First-principles data

We ran DFT (PBE) on HoB2 (P6/mmm) and found that its shear modulus is 157.7 GPa and its tensile modulus is 361 GPa.
When BiCu$_{3}$O$_{2}$(SeO$_{3}$)$_{2}$Cl (Pmmn) is calculated with r²SCAN+rVV10 (remark: the magnetic order is undecided), the total magnetic moment per atom is 0.20 μB/atom.
When P2H3I3 (Cm) is calculated with rev-vdW-DF2, the formation energy from the elements is -0.03 eV per atom.
We ran r²SCAN+U on Cs2CoO3 (Cmcm) and found that its calculated smallest valence-to-conduction band separation at the same k-point is 0.98 eV.
We ran r²SCAN+rVV10 on Cs$_{2}$NiCdH$_{6}$ (Fm$\bar{3}$m) and found that its bulk elastic modulus is 18 GPa.
When Ba2Pb2BiO8 (C2/m) is calculated with r2SCAN meta-GGA, the ρ is 7.22 g cm⁻³, the energy relative to the most stable decomposition products is 62 meV atom⁻¹, the cohesive energy (E$_{coh}$) is 4.35 eV per atom and the DOS at the Fermi level is 0.26 per eV per atom.
We ran r²SCAN+rVV10 on CsKSnI$_{6}$ (R3) and found that its total magnetic moment per atom is 0.00 μB/atom.
We ran r2SCAN meta-GGA on Y3InB (Pm-3m) and found that its shear modulus is 39 GPa and its tensile modulus is 97 GPa.
We ran r2SCAN meta-GGA on copper(I) aluminate (CuAlO$_{2}$) (P4$_{2}$/mmc) and found that its volume is 12.5 Å^3/atom. Measurements on CuAlO2 (R-3m) find a volume of 10.04 Å³/atom (diffraction).
When cobalt zirconium hexafluoride (CoZrF$_{6}$) (Amm2) is calculated with r²SCAN+U, the calculated smallest valence-to-conduction band separation at the same k-point is 4.42 eV.
We ran r2SCAN meta-GGA on TlCo$_{2}$SbO$_{6}$ (P$\bar{6}$c2) (spin-unpolarized) and found that its formation energy from the elements is -1.33 eV per atom.
When Th$_{2}$OsTe (R$\bar{3}$m) is calculated with DFT (PBE), the formation energy from the elements is -0.83 eV per atom.